DFT results

r²SCAN+D3(BJ) predicts that HfTi4S4Se6 [No. 156] (-1.2% uniaxial strain along [1-100]) has a mean atomic volume of 21.2 Å3/atom.
HSEsol predicts that Ba2AuCu [R3m] (-2.4% uniaxial strain along [1-100]) has a mean atomic volume of 37.0 Å3/atom.
PET-OMAD-S+D3(BJ) (machine-learned potential) predicts that CsRb2Au3Bi2 [R-3m] has a mean atomic volume of 30.5 Å3/atom.
MACE-MPA-0 (machine-learned potential) predicts that MnMg3Se4 [No. 111] has a mean atomic volume of 26.9 Å3/atom.
HSE12s gives Nb6PtAl [No. 200] a mean atomic volume of 17.1 Å3/atom.
HSEsol gives Mg2RhAu4 [I4/mmm] a mean atomic volume of 17.6 Å3/atom.
PET-OMat-S (machine-learned potential) gives CSi4 [No. 166] a mean atomic volume of 16.1 Å3/atom.
Experiment gives NbS (P63/mmc) a volume of 15.42 Å³/atom (diffraction). optB88-vdW gives NiAs-type NbS [P63/mmc] a mean atomic volume of 15.8 Å3/atom.
PET-OMAD-S+D3(BJ) (machine-learned potential) gives TiSnO4 [I-4m2] (+1.5% biaxial strain in the (001) plane) a mean atomic volume of 12.6 Å3/atom.
In experiments on V3Pb (Pm-3n), the volume is 15.04 Å³/atom (diffraction). BLYP gives A15 V3Pb [No. 223] a mean atomic volume of 16.6 Å3/atom.
DFT-LDA gives MoGaN2 [P3m1] a mean atomic volume of 11.3 Å3/atom.
r2SCAN meta-GGA gives Ba2LuO3Br [P4/nmm] a mean atomic volume of 20.7 Å3/atom.